Within r2SCAN, Sc4GeS3 (space group I4/mmm, No. 139) is found to have a formation enthalpy of -1.86 eV/atom. Within r2SCAN, orthorhombic Ti2NbAl is found to have a shear modulus μ of 62 GPa and a Young's modulus of elasticity of 162 GPa. Ca2CuFeO3Se (space group P4/nmm, No. 129) was studied in r2SCAN, where its maximum local magnetic moment equals 3.60 μB, its magnetisation μ0M equals 0.00 T and its min(E_non-FM) − EFM equals -268 meV per magnetic atom. In experiments on Ca2CuFeO3Se (P-42m), the ordered moment is 4.02 μB (for Fe, 8 K, neutron powder diffraction). Within Boltzmann equation in r²SCAN, PbTi2O6 (space group C2/m, No. 12) is found to have a fraction of the phonon thermal conductivity carried by interband tunneling at room temperature (r2SCAN BTE) of 8.79 %, a lattice thermal conductivity anisotropy ratio κ_max/κ_min at room temperature (BTE, r2SCAN) of 1.50, a smallest principal value of the lattice thermal conductivity tensor at room temperature calculated with the r²SCAN functional of 4.77 W/m·K, a ⟨Γ/ω⟩ (phonon BTE, r2SCAN, 300 K) of 3.07 % and an average κL at room temperature (BTE, r2SCAN) of 5.71 W/m·K. Within r2SCAN, the SrSc2Te4(1 0 0) surface (space group Pnma, No. 62) is found to have an ionization energy of 4.58 eV. the Zr3HgO(2 1 1) surface (space group Pm-3m, No. 221) was studied in PBEsol, where its surface formation energy equals 1.71 J m-2. Within r2SCAN, the MgCuSb(2 0 1) surface (space group Pnma, No. 62) is found to have a surface formation energy of 0.63 J m-2. Within r2SCAN, GaAlTe2 (space group P-6m2, No. 187) is found to have an ε∞ (r2SCAN) of 7.27. AgIn2AsTe2 (space group Cc, No. 9) (temperature: 300) was studied in r²SCAN+rVV10, where its r2SCAN Boltzmann-transport lattice thermal conductivity κl along the best-conducting direction at room temperature equals 2.17 W/m·K, its average LTC at room temperature excluding isotope scattering, from r2SCAN Boltzmann transport calculations equals 1.93 W/m·K, its four-phonon (4ph) share of scattering among the phonons responsible for heat transport at room temperature from the Peierls–Boltzmann equation in r2SCAN equals 25.4 %, its Λ50 at room temperature (phonon BTE, r2SCAN) equals 110.3 nm, its κ_lat along the a axis at room temperature from the phonon Boltzmann equation in r2SCAN equals 2.15 W/m·K and its phonon thermal conductivity along b at room temperature from r²SCAN Boltzmann transport calculations equals 1.61 W/m·K. YMg30NiO32 (space group P4/mmm) was studied in r²SCAN+U (remark: the magnetic order is undecided), where its maximum local magnetic moment equals 0.93 μB, its magnetisation μ0M equals 0.02 T and its min(E_non-FM) − EFM equals 0.0 meV per magnetic atom. Within r2SCAN, the L12 TiAl3(1 1 1) surface is found to have a work function Φ of 4.42 eV. Al5Te4Se4 (space group F-43m, No. 216) was studied in r2SCAN, where its density ρ equals 4.64 g/cc, its formation energy ΔEcp relative to the most competing phases equals 142 meV atom⁻¹, its energy of cohesion equals 3.50 eV/atom and its DOS at the Fermi level equals 0.73 per eV per atom.